Simulation summary

PBE gives GdAgS2 in R3m, rhombohedral (-2.4% biaxial strain in the (0001) plane) a lattice constant a of 4.316 Å, a length of lattice vector c of 19.78 Å, a density ρ of 5.140 g/cm³, an average nearest-neighbor distance ⟨d_NN⟩ of 2.553 Å, a shortest Ag–X distance (X in the first shell) of 2.501 Å and a longest Ag bond length in the first coordination shell of 2.885 Å.
PBE predicts that As4O4SeTe in C2/m has a density ρ of 4.933 g/cm³, an average nearest-neighbor distance ⟨d_NN⟩ of 2.020 Å, a lattice constant a of 11.94 Å, a b-axis length of 3.652 Å, a length of lattice vector c of 8.920 Å and a β (conventional cell) of 99.38 degrees.
WC predicts that ScAgSTe in Pmm2 has an E_form of -0.94 eV atom⁻¹.
PBE+D3 predicts that moissanite-6H (silicon carbide) has an atomic volume of 10.4 Å^3/atom. In experiments on it, the volume is 10.36 Å³/atom (6-layer polytype, diffraction).
PBE predicts that YAP (yttrium orthoaluminate) (remark: without LO-TO splitting) has a top zone-centre optical mode of 695 cm^-1.
r2SCAN predicts that Fe3RhN in Pm-3m, cubic (-0.8% biaxial strain in the (111) plane) (remark: doubtful) has an E_strain of -1.687 meV/atom and a direction-averaged in-plane stress σ_ip (positive for tension) of 1.491 GPa.
PET-OMAD-S+D3(BJ) (machine-learned potential) gives Mg2InAl3O8 in Cm (-1.6% biaxial strain in the (100) plane) an E_strain of 5.836 meV/atom and a direction-averaged in-plane stress σ_ip (positive for tension) of -5.888 GPa.
LDA gives SrCaPb2O6 in P4/mmm, tetragonal (remark: doubtful) a DOS near E_F (about ±0.2 eV) of 0.098 states/eV per atom.
PBE gives barium calcium tungstate (Ba2CaWO6) in I4/m, tetragonal a calculated smallest valence-to-conduction band gap at the same k-point of 2.912 eV. When it is measured, the band gap is 3.6 eV (powder, diffuse reflectance).
PBEsol gives BAlN2 in P-4m2, tetragonal a compression modulus of 269 GPa.
PBE gives AlGa3P3As in Cm, monoclinic an atomic volume of 21.7 Å^3/atom.
PBE predicts that PbZnSSe in Pmm2, orthorhombic has an E_form of -0.46 eV atom⁻¹.
rev-vdW-DF2+U predicts that TiCr3S6 in R3, rhombohedral (remark: doubtful) has a DOS near E_F (about ±0.2 eV) of 0.368 states/eV per atom, a spin polarization P close to the Fermi level of -86.47 % and a maximum spin magnetic moment on a single atom of 3.014 Bohr magnetons.
PBE gives Ta2VMn3Ga3 in Ima2 a lattice constant a of 7.341 Å, a b-axis length of 11.06 Å and a length of lattice vector c of 6.428 Å.
vdW-DF-C09 gives MnP-type iron monophosphide (+2% biaxial strain in the (010) plane) a magnetic moment per atom of 0.00 μ_B/atom.
r2SCAN gives ordered Ga0.25Al0.75N in Pm, monoclinic (remark: without LO-TO splitting) a top zone-centre optical mode of 749 cm^-1.
LDA gives CuSn4 in Ccce, orthorhombic (-2% biaxial strain in the (001) plane) an E_strain of 7.428 meV/atom and a direction-averaged in-plane stress σ_ip (positive for tension) of -2.542 GPa.
PET-OMAD-S (machine-learned potential) predicts that MgCd2ZnTe4 in Pm, monoclinic has an atomic volume of 32.4 Å^3/atom.
PBE gives Cu3CS in Pmmm, orthorhombic an atomic volume of 12.9 Å^3/atom.
B3LYP gives Sc2InGaN4 in P3m1 a calculated smallest valence-to-conduction band gap at the same k-point of 2.752 eV.
PBEsol predicts that YScGaN3 in I4mm, tetragonal has a density ρ of 5.647 g/cm³, an average nearest-neighbor distance ⟨d_NN⟩ of 2.129 Å, a lattice constant a of 3.209 Å, a length of lattice vector c of 14.02 Å and a mean Ga-site bond distance (CN = 6) of 2.311 Å.
PBE+D3(BJ) predicts that InGa3SeS3 in P3m1, trigonal (-1% uniaxial strain along [0001]) has an atomic volume of 23.2 Å^3/atom.
LDA gives ordered TiS0.4Se1.6 in P-3m1, trigonal (remark: doubtful: it includes the strain energy of another functional's geometry) an E_form of -1.21 eV atom⁻¹.
PBE predicts that In2GaAlO6 in P-6m2 (remark: without LO-TO splitting) has a top zone-centre optical mode of 694 cm^-1.
PET-OMat-S (machine-learned potential) gives Co3Ni2Si10 in C2/m, monoclinic (+2% uniaxial strain along [001]) an atomic volume of 13.0 Å^3/atom.
r2SCAN+SOC predicts that Ti3W3Al2C4 in P3m1, trigonal has a calculated energy gap of 0.00 eV.
GFN1-xTB (tight binding) gives Ge2Si in Imm2 (at 4 GPa) a calculated energy gap of 0.19 eV.
PBEsol+D3(BJ)+SOC gives rock-salt mercury sulfide (at 8 GPa) an atomic volume of 18.2 Å^3/atom. In the lab, HgS (F-43m) at ambient pressure shows a volume of 25.05 Å³/atom (diffraction).
HSEsol gives ordered W0.5Mo0.5Te2 in P-6m2, hexagonal a calculated smallest valence-to-conduction band gap at the same k-point of 1.329 eV.
GW (G0W0@PBE) predicts that ordered Hf0.5Ti0.5O2 in I-4m2, tetragonal (at 15 GPa) has a calculated smallest valence-to-conduction band gap at the same k-point of 4.366 eV.
PBE+U gives LiNiNbO4 in P4_322, tetragonal a magnetic moment per atom of 0.29 μ_B/atom.
r2SCAN gives W3Ru8Al in R3m, rhombohedral an atomic volume of 14.8 Å^3/atom.